r²SCAN+rVV10//rev-vdW-DF2 predicts that the surface reaction cyclo[C(C(CH3)2)CHCHC(CH3)CHCH](a) → cyclo[C(C(CH2)(CH3))CHCHC(CH3)CHCH](a) + H(a) on the Ru(0001) facet (remark: not checked against measurements) has a ΔrE for separately adsorbed species of -0.57 eV.

r²SCAN+rVV10 predicts that the etch step *AlCl2 + *Cl → AlCl3(g) (the Al is an adatom, and takes Cl from the terrace) on NiAl(110) with 6.5 Cl per square nanometre adsorbed on its terrace (periodic surface cell, 0.92 nm² in area) (remark: another form of the site takes a further ligand with no barrier) has a ΔZPE of reaction with the products at infinite separation of -0.01 eV.

ωB97M-V//ωB97X-D3(BJ) predicts that the gas-phase dissociative electron attachment e⁻ + SbCl2(SMe) → SbCl2 + SMe⁻ (remark: not checked against measurements) has a reaction threshold energy from thermochemistry at 0 K of 0.69 eV.

PBEsol + Landauer transport gives the asymmetric [111] tilt grain boundary in fcc Rh with misorientation angle 25.9° and boundary planes (-9 16 -7)/(-1 1 0) (remark: the same calculation in r2SCAN missed its lab check) a RA product of 0.433 fΩ m², an electron reflection coefficient R (mean), (-9 16 -7) side incidence of 49.7 %, an electron reflection coefficient R (mean), (-1 1 0) side incidence of 50.2 % and a ballistic Landauer conductance per unit area of 1.153 ×10¹⁵ S/m².

PBEsol predicts that layered hexagonal (held flat) GaN with Sc on 8.33% of the cation sites (clamped to the wurtzite phase's (0001) plane at +1% biaxial strain, one quasi-random Ga44Sc4N48 cell) (remark: not checked against measurements) has a ΔE relative to the wurtzite film of 438.9 meV per formula unit.

RPBE gives Pd2Be (I4/mmm, #139) a cell parameter a of 2.797 angstrom and a unit cell dimension c of 9.9427 angstrom. In the lab, it shows a = 2.75, c = 9.715 Å (295 K, powder X-ray diffraction).

r²SCAN+rVV10 predicts that a single Ir adatom on Cu(111) has a shortest interatomic distance to Cu at the top of the lowest hopping barrier of 2.36 angstrom, a height above the topmost atom of the clean surface at the saddle point of the lowest-barrier hop of 1.80 angstrom, a q_Bader at the saddle point of the easiest hop of -0.37 e and a magnitude of the Hirshfeld atomic spin population N↑ − N↓ of the adatom at the easiest hop's saddle point of 1.27 μB.

DLPNO-CCSD(T)/CBS//B3LYP-D4 plus ωB97M-V/SMD solvation with no outer waters and a literature proton hydration energy predicts that the reaction [OsO4(OH)]⁻ + H2O ⇌ [OsO4(OH)2]²⁻ + H⁺ in aqueous solution (remark: the same calculation in ωB97M-V/SMD missed its lab check; the method's mean absolute error on like measurements is 4.4 log units) has a pKa (25 °C) of 23.5.

r²SCAN+rVV10 predicts that the 180° DW on (31-40) in wurtzite-type ZnO (IDB*, kink density 1 per 3.5 cells, wall displacement via kink migration, εxx = εyy = +4% with z along the polar axis) (remark: not checked against measurements; small changes of the gap are unreliable) has a calculated E_gap (of a single domain, on the supercell's k-mesh) of 1.24 eV, a calculated E_gap (with the walls, on the supercell's k-mesh) of 1.24 eV, a valence-band offset relative to a single domain of 0.01 eV and a conduction-band edge shift relative to a single domain of 0.01 eV.

r²SCAN+rVV10 gives the hydroxylated (010) face of beta-Ga2O3, bearing 5.8 terminal and 5.8 bridging OH per square nanometer, onto which 1.5 HF per square nanometer have been adsorbed (periodic surface cell, 1.37 nm² in area) an avg. Bader partial charge prior to modification, surface Ga binding 1 added F of 2.00 e, a mean net atomic charge (Bader) after modification, surface Ga with 1 added F neighbours of 2.08 e, an average initial length of the Ga–O back bonds left unbroken by the modification, for surface Ga atoms that bond to 1 added F of 1.937 angstrom and a mean Ga–O back-bond length after modification, intact back bonds of surface Ga bonded to 1 added F of 1.976 angstrom.

HSE06 on r²SCAN geometries predicts that an In atom (bonded to 5 O; 2.90 Å from the defect) at interstitial H (charge -1; as a hydroxyl; nearest metals In at 2.5 Å, In at 2.7 Å, Ga at 2.8 Å, In at 2.8 Å and In at 2.9 Å) in amorphous In-Ga-Zn oxide (In:Ga:Zn = 2:2:1) (remark: such values missed their lab check, which had only other elements; a learned potential made the glass; metals trap two of the electrons, and in HSE06 such forms are almost never as stable as charge +1) has an indium-115 quadrupolar coupling C_Q of -367 MHz.

PBEsol + non-self-consistent spin-orbit coupling on rescaled r²SCAN geometries gives a free-standing 1.03 nm diameter [001] nanowire of WSi2 (I4/mmm) (48 atoms per repeat, as W16Si32, 300 K, current along the wire) (remark: not checked against measurements) a G_ball of 6.09 G₀, a Sharvin conductance per unit cross section GSh/A of 0.573 ×10¹⁵ S/m², a ballistic conductance per unit area relative to bulk of 3.88 and a conductivity relative to bulk at the same constant relaxation time of 1.97.

HSE06 predicts that interstitial W in diamond cubic Si (Fd-3m) (charge +1, spin 1/2, about C3v symmetry, nucleus: Si with 4 Si at 2.34 to 2.47 Å and 1 W at 2.44 Å, 2.44 Å from the atom with the most spin, mean of 3 alike) (remark: sensitive to the k-mesh; the isotropic part lacks core polarization) has a ²⁹Si a_iso of 7.44 MHz and an anisotropic ²⁹Si hyperfine constant b (A∥ = a + 2b) of -1.43 MHz.

CCSD(T)//ωB97X-D3(BJ) gives gaseous CF3OCF3 (name: bis(trifluoromethyl) ether) an ionization energy without geometry relaxation of 14.34 eV and an IE_ad of 13.08 eV.

ωB97M-V with measured sublimation enthalpies and rev-vdW-DF2's formation energy of the solid predicts that the reaction MoOCl4(g) + 5/3 Si3H8(g) → MoSi2(s) + 2 SiCl2(g) + SiO(g) + 20/3 H2(g) (remark: this method missed its lab check) has an enthalpy of reaction at 298 K of -2.54 eV.

PBEsol on r²SCAN+rVV10 geometries predicts that a freestanding ZrO2 membrane with (011) faces and 8 cation layers, derived from the polar oIII polymorph (Pca2_1) (polar axis ∥ c, surface O-to-F exchange (2 F per O) at a coverage of 2 exchanged O per 38 Å² on each face) (remark: not checked against measurements) has a parent bulk phase energy with the monoclinic (P21/c) bulk set to zero of 52.3 meV per cation.

ωB97M-V//r²SCAN+rVV10 predicts that the reaction N-H* + Ru(tmm)(CO)3 → N-Ru(CO)3(tmm·H)* (Ru(tmm)(CO)3 = tricarbonyl(trimethylenemethane)ruthenium) at a full inhibitor layer of CF3COOH (bound by CF3COOH + NH2* → C2O2F3* + NH3; 3.4 per nm²) on non-crystalline Si3N4 with 4.3 surface NH2 and 4.3 surface NH per square nanometer (1.16 nm² of surface per supercell) (remark: not checked against measurements; its edge-sharing tetrahedra may be unusually reactive; one patch of a glass that a learned potential made; the slab has a lower form) has a reaction energy before product desorption, relative to the separated reactants of 0.64 eV.

r²SCAN with HSE06 band edges + a polaron self-interaction correction gives a calcium-for-yttrium substitution (CaY) in cubic Y2O3 (Wyckoff 8a site with 6 O neighbours, mean distance 2.28 Å, under the most favourable growth conditions, Δμ_Ca = -5.31 eV and Δμ_Y = -8.04 eV relative to the elemental phases) (remark: not checked against measurements) a formation energy E_f of the defect with charge 0 for a Fermi level at the top of the valence band of 1.57 eV.

r²SCAN+rVV10 gives a freestanding (111)-oriented film of R3-phase HfO2 (8 cation layers thick) (indexing cell: 5.1 × 5.1 × 5.1 Å, surfaces: bare, face naming: by as-cut polarization) (remark: not checked against measurements; the film left that phase as it relaxed, and what it became depends on the search) an average Bader charge per cation in cation layer 1 from the P+ surface of 2.63 e, an average Bader charge per cation in cation layer 2 from the P+ surface of 2.66 e, an average Bader charge per cation in cation layer 3 from the P+ surface of 2.66 e, an average Bader charge per cation in cation layer 4 from the P+ surface of 2.66 e, an average Bader charge per cation in cation layer 5 from the P+ surface of 2.66 e and an average Bader charge per cation in cation layer 6 from the P+ surface of 2.66 e.

B2GP-PLYP-D3(BJ)//ωB97X-D3(BJ) predicts that the gas-phase dissociative ionization e⁻ + InMe(CF3) → InMe⁺ + CF3 + 2 e⁻ (remark: not checked against measurements) has a reaction threshold energy from thermochemistry at 0 K of 8.42 eV.

r2SCAN gives an O atom (bonded to 2 In and 1 Zn; to 2 In and 2 Zn without the defect; 1.34 Å from the defect) at interstitial H (charge -1; as a hydroxyl; nearest metals Zn at 2.3 Å, Zn at 2.4 Å, Zn at 2.5 Å, In at 2.5 Å and Zn at 2.7 Å) in a-In–Ga–Zn–O with cation ratio In:Ga:Zn = 2:1:3 (remark: not checked against measurements; a learned potential made the glass; it may ionize in a larger cell; metals trap two of the electrons, and in HSE06 such forms are almost never as stable as charge +1; includes a lasting rearrangement of the glass; without the cell's charged background, about 0.2 eV higher per unit of positive charge; with the core hole its sign may differ) an initial-state O 1s core-level binding energy shift relative to the O average in the defect-free film of -0.65 eV and a ΔEB(O 1s, initial state) with respect to the same site in the defect-free cell of -0.41 eV.

PBE0-D3(BJ)//ωB97X-D3(BJ) predicts that gaseous MoCl5(SMe2)⁻ (triplet, anion of: pentachloro(dimethyl sulfide)molybdenum) (remark: the singlet is spin-contaminated, so the true gap is probably about twice this) has an electronic energy of the singlet state with respect to the triplet state of 0.35 eV.

r²SCAN+rVV10 gives a surface N atom (bonded to 3 H and Al; donating an H bond to F, donating an H bond to N; 0.1 Å above the adsorbate-free surface's top heavy atom) beside reacted HF (split into F (with no bond to the surface) and H (on N)) on (10-10)-oriented AlN whose outermost Al atoms each carry one NH2 and whose outermost N atoms each carry one H (at a coverage of 1.08/nm²) (remark: other products may be lower) a distance from N to its nearest bonded H neighbour of 1.02 angstrom, a longest N–H bond length of 1.08 angstrom, a bonded N–Al distance of 1.92 angstrom, a H-bond distance between its own H and the accepting N atom of 1.97 angstrom and a H-bond distance between its own H and the accepting F atom of 1.46 angstrom.

PBEsol gives a surface step running in the [011] direction on the (100) facet with aluminum termination of RuAl (Pm-3m, #221) (unreconstructed, one layer high, from the vicinal (3 -1 1) surface with terraces 6.3 Å wide, third lowest-energy edge termination in PBEsol at midway chemical potentials, whose least coordinated atom is Al with 7 neighbours, with 1 fewer Al atom per period than the crystal and its terraces would have, for the Ru atom with 13 neighbours within 3.09 Å) an outward displacement from the bulk position normal to the vicinal surface of 0.03 angstrom, an average change from bulk in the lengths of bonds to neighboring atoms of -0.2 % and an occupied d-band center relative to the Fermi level of -2.27 eV.